Calculated properties

Experiment gives unstrained SrTiO3 (Pm-3m) a volume of 11.85 Å³/atom (diffraction). At the MS2 level, cubic STO [Pm-3m, no. 221] (+1.6% biaxial strain in the (110) plane) shows a volume of 12.3 Å³/atom. Experimentally, unstrained HfS2 (CdI2 type, P-3m1) has a static permittivity of 20.5 (in the basal plane, 298 K, infrared reflectance). According to r2SCAN+D3(BJ)-ATM, 1T-hafnium disulphide (-1% uniaxial strain along [1-100]) has a static permittivity of 25.2. At the MACE-MPA-0+D3(BJ) (machine-learned potential) level, SrTiN2 [P4/nmm, no. 129] shows a volume of 14.5 Å³/atom. According to PET-MAD-S 1.6 (machine-learned potential), Ga4InP4As [R3m, no. 160] has an energy of formation of -0.45 eV/atom. According to r²SCAN, ordered Ni2Ge0.5Sn0.5 [P-6m2, no. 187] (at 2.5 GPa) has a volume of 12.4 Å³/atom. According to PBE, Pb2MgSSe2 [Immm, no. 71] (+2% biaxial strain in the (010) plane) has an energy relative to the unstrained cell of 8.514 meV/atom and a mean in-plane stress, positive in tension of 2.361 GPa. At the WC level, α-sodium hydroxide (-0.5% uniaxial strain along [100]) shows a mean electron mass of 0.49 m_e. At the PBE level, L10 AuCu [P4/mmm, no. 123] (-2% biaxial strain in the (001) plane) (remark: without LO-TO splitting) shows a top optical phonon of 189 cm-1. At the PBE level, RbBiO2 [C2/c, no. 15] shows a volume of 22.9 Å³/atom. At the LDA level, V2CN [P4/mmm, no. 123] (-2.4% biaxial strain in the (110) plane, other dimensions held) shows a density of states within about 0.2 eV of the Fermi level of 0.571 states/eV per atom, a mean Fermi velocity of 5.099 10⁵ m/s, an energy relative to the unstrained cell of 28.73 meV/atom and a mean in-plane stress, positive in tension of -24.94 GPa. At the PBE level, La2Cu9Ni3As7 [P-6, no. 174] shows a volume of 15.9 Å³/atom. At the PET-OMat-S (machine-learned potential) level, K4PtPd [R-3m, no. 166] shows an elastic constant C44 of 6.45 GPa, a Poisson's ratio (Hill average) of 0.333, a longitudinal speed of sound in a polycrystal of 2.443 km/s, a transverse speed of sound in a polycrystal of 1.222 km/s and an elastic Debye temperature of 120.4 K.